Calculated properties

Crystal, Symmetry, Case, measured, Functional, Result
BiAs3S6, P2_1/m, "2D sheet, 2L", -, rVV10, computed smallest direct gap 0.868 eV
CdZn3O4, I-42m, "(100)-oriented surface, 7.0 Å thick film", "CdZn3O4 (alloy, P63mc): band gap = 2.46 eV (film, near-band-edge luminescence)", HSE06, computed smallest direct gap 1.642 eV
InP (indium phosphide), -, "(100)-cut slab, thickness: approx. 14 Å", -, HISS, computed smallest direct gap 2.175 eV
α-Zr2N2S, -, "(11-20)-oriented surface, 3.6 Å thick film", -, HSE03, computed smallest direct gap 1.668 eV
AgBS2, C2/c, -, -, HSEsol, computed smallest direct gap 2.877 eV
Cs2Pt3Te4, Fmmm, -, -, HSEsol, computed smallest direct gap 1.995 eV
MgPb2Se3, P-3m1, -, -, HSE06, computed smallest direct gap 0.953 eV
diamond cubic Si, Fd-3m, "(311) surface, 6.6 Å film, hydrogen-capped", "bulk Si (diamond, Fd-3m): smallest direct gap = 3.4 eV (approximate)", HSE06, computed smallest direct gap 2.614 eV; surface energy relative to the bulk and H2 molecules 0.338 J/m²
KNO2 (potassium nitrite), P2_1/c, "(001)-oriented surface, 13.4 Å thick film", -, HSE06, computed smallest direct gap 4.616 eV
Sr2V2O7, C2/m, "(110) surface, 17.6 Å film", "bulk Sr2V2O7 (P-1): band gap = 2.97 eV (powder, UV-visible absorption edge)", HISS+SOC, computed smallest direct gap 5.699 eV
GeSbTe3, R-3, -, -, HSE06+D3, computed smallest direct gap 0.630 eV
SrMgSe2, R-3m, "(11-20)-oriented surface, 10.3 Å thick film", -, LDA, computed smallest direct gap 1.325 eV
SnPtO4, C2/m, "sheet, 2 layers", -, rVV10, computed smallest direct gap 1.984 eV
Ga4AlAs5, I-4, "(100)-oriented surface, 18.0 Å thick film", "Al0.2Ga0.8As (alloy, F-43m): band gap = 1.76 eV (film, low temperature, -400 mV bias, photocurrent onset)", r²SCAN, computed smallest direct gap 1.282 eV
BaSr4O5, C2/m, "(010)-oriented surface, 5.5 Å thick film", -, HISS, computed smallest direct gap 2.633 eV
InSbS3, C2/m, -, -, HSE06+D3, computed smallest direct gap 1.956 eV; hole mass (harmonic mean over directions) 0.796 m_e